Simulation summary

PBE predicts that monoclinic LuZrAu₄ (space group C2/m, No. 12) has a V/N of 19.6 Å³ per atom.

PBE gives ilmenite-type MgTiO₃ a V/N of 10.5 Å³ per atom. Measurements on it find a volume of 10.26 Å³/atom (diffraction).

PBEsol gives orthorhombic Mg₂Hg (space group Pnma, No. 62) a V/N of 20.7 Å³ per atom. In the lab, it shows a volume of 21.05 Å³/atom (diffraction).

PBE gives cubic ordered PbTe₀.₇₅S₀.₂₅ (space group Pm3̄m, No. 221) a V/N of 33.6 Å³ per atom.

PET-MAD-S 1.6 (machine-learned potential) gives monoclinic NbAs₂ (space group C2/m, No. 12) a V/N of 18.4 Å³ per atom. As measured, it has a volume of 18.01 Å³/atom (295 K, diffraction).

SevenNet-l3i5 (machine-learned potential) predicts that cubic Fe₄AlGeO₈ (space group F4̄3m, No. 216) has a V/N of 10.8 Å³ per atom.

SevenNet-0 (machine-learned potential) predicts that hexagonal AgC (space group P6₃/mmc, No. 194) has a V/N of 14.8 Å³ per atom.

MACE-MPA-0+D3(BJ) (machine-learned potential) gives monoclinic Ga₄TeSe₂S (space group Cm, No. 8) a V/N of 24.9 Å³ per atom.

PBEsol predicts that rhombohedral SrZrBi₂ (space group R3̄m, No. 166) has a V/N of 30.9 Å³ per atom.

PBEsol gives cubic Al₄P₃N (space group P4̄3m, No. 215) a V/N of 17.4 Å³ per atom.

MACE-MPA-0 (machine-learned potential) gives monoclinic LaYTaNbO₈ (space group C2, No. 5) a V/N of 13.5 Å³ per atom.

SevenNet-l3i5+D3(BJ) (machine-learned potential) predicts that cubic BP has a V/N of 11.4 Å³ per atom. Experimentally, it has a volume of 11.68 Å³/atom (diffraction).

SevenNet-l3i5 (machine-learned potential) gives trigonal Hf₃ZrV₂Re₆ (space group P3m1, No. 156) a V/N of 17.2 Å³ per atom.

LDA gives monoclinic LaYO₃ (space group P2₁/m, No. 11) a V/N of 14.2 Å³ per atom.

MACE-MPA-0 (machine-learned potential) predicts that orthorhombic CdInGaSe₄ (space group P222, No. 16) has a V/N of 29.1 Å³ per atom.

MACE-MPA-0 (machine-learned potential) gives trigonal InGa₂AsSb₂ (space group P3m1, No. 156) a V/N of 29.9 Å³ per atom.

PBEsol predicts that rhombohedral ScIn₃O₆ (space group R3, No. 146) has a V/N of 12.5 Å³ per atom.

PET-OMAD-S (machine-learned potential) predicts that rhombohedral ZnSiN₂ (space group R3m, No. 160) has a V/N of 10.5 Å³ per atom.

MACE-MPA-0 (machine-learned potential) gives orthorhombic Hf₂TiCN₂ (space group Imm2, No. 44) a V/N of 11.3 Å³ per atom.

LDA predicts that orthorhombic SnO (space group Pmn2₁, No. 31) has a V/N of 17.7 Å³ per atom. In the lab, SnO (P4/nmm) shows a volume of 17.48 Å³/atom (diffraction).

r²SCAN gives In6P2As3Sb (space group Cm) a V/N of 28.6 Å³ per atom.

PBEsol gives orthorhombic MnFeNi₂ (space group Pmmm, No. 47) (remark: not the ground state) a V/N of 10.6 Å³ per atom.

PET-OMat-S (machine-learned potential) predicts that rock-salt MgS (space group Fm-3m) has a V/N of 17.8 Å³ per atom. Experiment gives it a volume of 17.61 Å³/atom (diffraction).

PET-OMat-S (machine-learned potential) predicts that MgCo6Si4Ge2 (space group P3m1) has a V/N of 12.3 Å³ per atom.